Q: What does PBE give for Ni₂InBi (Pmn2₁, orthorhombic) (biaxial ε_∥ = +4.5%, (010) plane)?
A: The lattice constant a is 4.262 Å, the lattice parameter b is 6.152 Å, the lattice parameter c is 5.597 Å, the volumetric mass density is 9.986 g/cm3, the average nearest-neighbour interatomic distance is 2.678 Å and the minimum distance from In to its nearest neighbors is 2.625 Å.

Q: What does PW91 give for FeCoPd₂ (Cmmm, orthorhombic)?
A: The N(E) within ~0.2 eV of E_F is 0.934 states/eV per atom, the average Fermi velocity is 2.964 10⁵ m/s, the electron spin polarization in an energy window around E_F is -70.08 % and the largest single-site spin moment (m_max) is 3.042 μ_B.

Q: What does PBEsol give for macedonite (PbTiO₃)?
A: The lattice constant a is 3.875 Å, the lattice parameter c is 4.209 Å, the volumetric mass density is 7.965 g/cm3 and the average nearest-neighbour interatomic distance is 1.996 Å.
When it is measured, a = 3.896 Å (perovskite cell, c/a 1.063) and the density is 7.9 g/cm³ (single crystal).

Task: estimate the PBE result for Nb2S5 (I4/mmm).
Answer: N(E) within ~0.2 eV of E_F 0.458 states/eV per atom

Task: estimate the PBE+D3(BJ) result for TiPt2Se6 (P-3m1).
Answer: lattice constant a 3.688 Å, lattice parameter c 15.66 Å, volumetric mass density 8.209 g/cm3 and average nearest-neighbour interatomic distance 2.534 Å

Q: What does GFN1-xTB (tight binding) give for fcc Pt?
A: The volume per atom is 17 Å^3/atom.
As measured, Pt (Fm-3m) has a volume of 15.08 Å³/atom (diffraction).

Task: estimate the MACE-MPA-0 (machine-learned potential) result for WMo₆C₇ (P-6m2, hexagonal) (biaxial ε_∥ = -1.6%, (11-20) plane).
Answer: energy difference ΔE with respect to the unstrained lattice 12.20 meV per atom and average in-plane stress (tensile positive) -12.05 GPa

Task: estimate the PBE result for a sheet of HfMoSe₁₀.
Answer: N(E) within ~0.2 eV of E_F 0.394 states/eV per atom

Task: estimate the RPBE result for rutile SnO2 (P42/mnm) (+3% biaxial strain in the (001) plane).
Answer: volume per atom 13 Å^3/atom
When unstrained SnO2 (P42/mnm) is measured, the volume is 11.91 Å³/atom (diffraction).

Q: What does r²SCAN give for Ni3PtSi4 (Pm) (+2.4% uniaxial strain along [001])?
A: The volume per atom is 13 Å^3/atom.

Task: estimate the r2SCAN+D4 result for tetragonal CsAuCl₃ perovskite.
Answer: theoretical direct gap E_g,dir 0.798 eV

Q: What does PBEsol give for Sr3Ge2As4 (P21/c) (+2% biaxial strain in the (001) plane)?
A: The lattice constant a is 7.745 Å, the lattice parameter b is 18.78 Å, the lattice parameter c is 7.359 Å, the volumetric mass density is 4.754 g/cm3, the average nearest-neighbour interatomic distance is 2.675 Å and the minimum distance from Sr to its nearest neighbors is 3.099 Å.
Experiment gives Sr3Ge2As4 (P21/c) a = 7.625, b = 18.514, c = 7.47 Å (diffraction structure determination, on the paper's own axes).